DFT results

## hafnium germanate (space group I4$_{1}$/a)
DFT-HSE06 results
calculated energy gap: 6.21 eV

## Rb2Pb2S3 (space group C2/c)
r2SCAN+rVV10 results
total magnetic moment per atom: 0.00 μ_B/atom

## Y$_{2}$MnS$_{4}$ (space group Fd$\bar{3}$m)
DFT-r2SCAN results
total magnetic moment per atom: 0.00 μ_B/atom

## DyPtAuIn (space group F$\bar{4}$3m)
DFT-PBE results
compression modulus: 106 GPa

## RbCoCrF6 (space group F-43m)
DFT-r2SCAN results
calculated direct gap E$_{g}$^dir: 1.94 eV

## EuCu$_{2}$Si$_{2}$ (space group I4/mmm)
DFT-r2SCAN results
E$_{f}$: -0.50 eV/atom

## PbRe$_{2}$O$_{6}$ (space group P4/mmm)
the learned potential PET-MAD, at its own relaxed structure and not DFT's results
volume after relaxation with a machine-learning potential only: 12.90 Å³ per atom
ML-potential formation energy at its own relaxed geometry: -1.577 eV/atom
energy relative to competing phases after MLIP-only relaxation: 61 meV per atom

## monoclinic chromium(III) chloride
PBEsol+DMFT at 600 K results
relative spectral weight of the magnetic ions at the poorer edge of that gap: 69 %

## Li$_{3}$Co$_{2}$SbO$_{6}$ (space group C2/m)
r2SCAN+U results
atomic volume: 9.6 Å³ per atom

## LiMn2FeO4 (space group Pmn21)
DFT-HSE06 results
site magnetic moment (max.): 4.00 Bohr magnetons
saturation magnetic polarisation J$_{s}$: 0.60 T
energetic preference for ferromagnetism over the lowest-lying alternative ordering: -209 meV per magnetic atom

## Hg$_{4}$B$_{6}$O$_{11}$ (space group Cm)
r2SCAN+rVV10 results
total magnetic moment per atom: 0.00 μ_B/atom

## NiCoMnF$_{6}$ (space group P312)
r2SCAN+U results
site magnetic moment (max.): 4.25 Bohr magnetons
saturation magnetic polarisation J$_{s}$: 0.67 T
energetic preference for ferromagnetism over the lowest-lying alternative ordering: -27 meV per magnetic atom

## Rb4PtC16Cl6 (space group Cm)
r2SCAN+rVV10 results
mass density: 3.16 g cm⁻³
energy above the lowest-energy combination of other phases: 38 meV per atom
E$_{coh}$: 5.94 eV/atom

## RbTlZn$_{2}$F$_{6}$ (space group Fm$\bar{3}$m)
HSEsol results
atomic volume: 13.7 Å³ per atom

## BaPa2O6 (space group P4/mmm)
DFT-r2SCAN results
remark: without LO-TO splitting
highest-frequency Γ mode without LO–TO splitting: 730 cm⁻¹

## lutetium oxychloride (space group Pmmn)
HSE06+D3 results
atomic volume: 20.2 Å³ per atom

## K$_{4}$Ac$_{7}$Cl$_{25}$ (space group Pm)
the Bethe-Salpeter equation (on r2SCAN's bands) results
S$_{1}$ exciton binding energy (BSE): 1.479 eV
offset above S$_{1}$ of the lowest singlet exciton that is not optically dark: 178 meV
energy of the lowest singlet exciton relative to the lowest triplet: 65.0 meV

## GdPt (space group Pnma)
DFT-r2SCAN results
atomic volume: 22.6 Å³ per atom
experiment: volume 22.25 Å³/atom (diffraction)

## LuAgSe$_{2}$ (space group P$\bar{3}$m1)
r2SCAN+rVV10 results
atomic volume: 22.9 Å³ per atom

## NaNbN$_{2}$ (space group R$\bar{3}$m)
DFT-r2SCAN results
E$_{f}$: -1.00 eV/atom

## Na$_{2}$CaS$_{2}$ (space group Pbcn)
r2SCAN+rVV10 results
atomic volume: 24.9 Å³ per atom

## ordered Mg$_{0.25}$Cd$_{0.5}$Zn$_{0.25}$S (space group I$\bar{4}$)
DFT-r2SCAN results
atomic volume: 23.1 Å³ per atom

## (SBrF$_{2}$)(BF$_{4}$) (space group Cm)
r2SCAN+D4 results
mass density: 2.70 g cm⁻³
energy above the lowest-energy combination of other phases: 30 meV per atom

## Th$_{6}$Tl$_{2}$C (space group Fm$\bar{3}$m)
r2SCAN+rVV10 results
mass density: 12.10 g cm⁻³
E$_{coh}$: 5.77 eV/atom
N(E$_{F}$): 0.985 per eV per atom

## orthoferrite SmFeO3 (space group Pnma)
DFT-HSE06 results
remark: 4f moments left out
site magnetic moment (max.): 3.98 Bohr magnetons
saturation magnetic polarisation J$_{s}$: 0.00 T
energetic preference for ferromagnetism over the lowest-lying alternative ordering: -199 meV per magnetic atom
experiment: saturation magnetisation 0.0084 T (orthoferrite, weak net moment)

## Cs$_{2}$HgF$_{4}$ (space group I4/mmm)
r2SCAN+rVV10 results
mass density: 5.91 g cm⁻³
energy above the lowest-energy combination of other phases: -16 meV per atom
E$_{coh}$: 3.29 eV/atom

## YMn4Ga2Ge2 (space group I4/mmm)
r2SCAN+rVV10 results
E$_{f}$: -0.42 eV/atom

## ferric oxide (space group Cm)
r2SCAN+U results
mass density: 4.76 g cm⁻³
experiment: Fe2O3 (α (hematite), R-3c): density 5.26 g/cm³

## BaTi(AsO$_{4}$)$_{2}$ (space group C2/m)
r2SCANh results
atomic volume: 14.7 Å³ per atom

## ScPtBe (space group P6$_{3}$/mmc), no spin
DFT-r2SCAN results
E$_{f}$: -0.88 eV/atom

## strontium pyrotantalate (space group Cmcm)
DFT-r2SCAN results
atomic volume: 14.0 Å³ per atom
experiment: Sr2Ta2O7 (Cmc21): volume 13.84 Å³/atom (diffraction)

## Cs3MnF5 (space group P4/mmm), compare: mixture
DFT-PBEsol results
PBEsol equilibrium volume: 20.88 Å³ per atom
PBEsol formation enthalpy ΔH$_{f}$ at 0 K: -2.582 eV/atom
maximum local magnetic moment (PBEsol): 4.08 Bohr magnetons